{"compound": "anatase HfO2", "space_group": "I41/amd, No. 141", "system": "+2% uniaxial strain along [001]", "observed": "unstrained HfO2 (P21/c): volume = 11.53 Å³/atom (diffraction)", "method": "DFT-r2SCAN", "mean atomic volume [Å3/atom]": 13.9}
{"compound": "SnGe2Si5", "space_group": "I-42m, No. 121", "method": "PET-OMAD-S (machine-learned potential)", "mean atomic volume [Å3/atom]": 22.2}
{"compound": "Sc3AlN4", "space_group": "Pm-3m", "method": "DFT-r2SCAN", "mean atomic volume [Å3/atom]": 10.8}
{"compound": "H", "space_group": "I4/mmm, No. 139", "system": "at 1 GPa", "method": "rVV10", "remark": "doubtful: two programs disagree under rVV10", "mean atomic volume [Å3/atom]": 8.3}
{"compound": "HfZrO4", "space_group": "I41/a, No. 88", "method": "DFT-PBEsol", "mean atomic volume [Å3/atom]": 10.9}
{"compound": "KHI2", "space_group": "I4/mcm", "system": "-1.5% biaxial strain in the (001) plane", "method": "PBEsol+D3(BJ)", "mean atomic volume [Å3/atom]": 30.1}
{"compound": "RbKO2", "space_group": "C2/c", "system": "+1.5% uniaxial strain along [001]", "method": "DFT-PBEsol", "mean atomic volume [Å3/atom]": 20.2}
{"compound": "Cd5HgS4Te2", "space_group": "P1", "method": "r²SCAN+SOC", "mean atomic volume [Å3/atom]": 28.4}
{"compound": "Zr2N2O", "space_group": "I4/mmm, No. 139", "method": "MACE-MPA-0 (machine-learned potential)", "mean atomic volume [Å3/atom]": 18.3}
{"compound": "Sc2O2S", "space_group": "P-3m1", "observed": "Sc2O2S (P63/mmc): volume = 13.43 Å³/atom (diffraction)", "method": "DFT-PBEsol", "mean atomic volume [Å3/atom]": 13.3}
{"compound": "BaSrGe", "space_group": "F-43m", "method": "AM05", "mean atomic volume [Å3/atom]": 39.5}
{"compound": "CdMg3S4", "space_group": "R-3m, No. 166", "method": "DFT-r2SCAN", "mean atomic volume [Å3/atom]": 18.3}
{"compound": "Au5Al", "space_group": "P4/mmm, No. 123", "method": "LAK", "mean atomic volume [Å3/atom]": 18.4}
{"compound": "Ge2MgSe2Te", "space_group": "Immm, No. 71", "method": "DFT-PBEsol", "mean atomic volume [Å3/atom]": 22.9}
{"compound": "GeSi2", "space_group": "P-3m1, No. 164", "system": "at 1.5 GPa", "method": "MS1", "mean atomic volume [Å3/atom]": 20.5}
{"compound": "HfZrPtSe6", "space_group": "P3m1, No. 156", "system": "-1% biaxial strain in the (0001) plane", "method": "r²SCAN+rVV10", "mean atomic volume [Å3/atom]": 23.8}
{"compound": "NaBiSe2", "space_group": "R3m, No. 160", "method": "DFT-r2SCAN", "mean atomic volume [Å3/atom]": 27.5}
{"compound": "GaAl2NP2", "space_group": "Imm2", "system": "at 1.5 GPa", "method": "DFT-r2SCAN", "mean atomic volume [Å3/atom]": 16.5}
{"compound": "MoRu3", "space_group": "P63/mmc, No. 194", "method": "DFT-r2SCAN", "mean atomic volume [Å3/atom]": 14.0}
{"compound": "RbZn4P2As", "space_group": "P4/mmm", "method": "PET-OMat-S (machine-learned potential)", "mean atomic volume [Å3/atom]": 22.2}
{"compound": "GaIn4N5", "space_group": "I-4m2, No. 119", "method": "vdW-DF", "mean atomic volume [Å3/atom]": 16.1}
{"compound": "Zr2Se", "space_group": "P63/mmc, No. 194", "observed": "Zr2Se (Pnnm): volume = 19.98 Å³/atom (diffraction)", "method": "DFT (LDA)", "mean atomic volume [Å3/atom]": 20.6}
{"compound": "Fe2GaC", "space_group": "C2/m, No. 12", "method": "PET-OMat-S (machine-learned potential)", "remark": "not the ground state", "mean atomic volume [Å3/atom]": 10.7}
{"compound": "In4GaAs2P3", "space_group": "R3m, No. 160", "method": "HISS", "mean atomic volume [Å3/atom]": 25.2}